{"formula": "Ti3Re8Al intermetallic", "sg": "#156", "case": "biaxially strained by -1.5% in the (0001) plane", "xc": "r2SCAN", "strain energy [meV/atom]": 9.929, "mean in-plane stress σ∥ (positive = tensile) [GPa]": -6.660}
{"formula": "alpha-CO", "xc": "SevenNet-0+D3(BJ) (machine-learned potential)", "volume [A^3/atom]": 23.8}
{"formula": "Cu6Ge", "sg": "R-3m", "case": "on the lattice of Cu6Sn", "xc": "r2SCAN", "average nearest-neighbor distance ⟨dNN⟩ [Å]": 2.530, "⟨d⟩ from the Ge site to its 8 NNs [Å]": 2.572}
{"formula": "Mo1 S1 Se3 W1", "sg": "#6", "case": "+1.6% strain along the [010] axis, no transverse cell relaxation", "xc": "r2SCAN+D3(BJ)", "directional harmonic mean hole mass ⟨1/mh*⟩⁻¹ [mₑ]": 0.819, "strain energy [meV/atom]": 2.964, "σ_uniaxial (tensile > 0) [GPa]": 3.091}
{"formula": "Li2TiBr6", "sg": "P-31m", "case": "on the lattice of Li2HfBr6", "xc": "TASK", "remark": "doubtful", "CBM effective mass [mₑ]": 2.95}
{"formula": "MoIrCo5Al intermetallic", "sg": "#38", "case": "biaxially strained by -1.5% in the (100) plane", "xc": "r2SCAN", "maximum distance from Mo to its first-shell neighbors [Å]": 2.621, "strain perpendicular to the (100) plane [%]": 1.024}
{"formula": "magnesium niobium oxide Mg3Nb6O11", "sg": "#164", "observed": "volume = 11.80 Å³/atom (diffraction)", "xc": "PET-OMat-S (machine-learned potential)", "volume [A^3/atom]": 12.2}
{"formula": "B20 CoGe", "sg": "#198", "xc": "vdW-DF2", "volume [A^3/atom]": 14.1}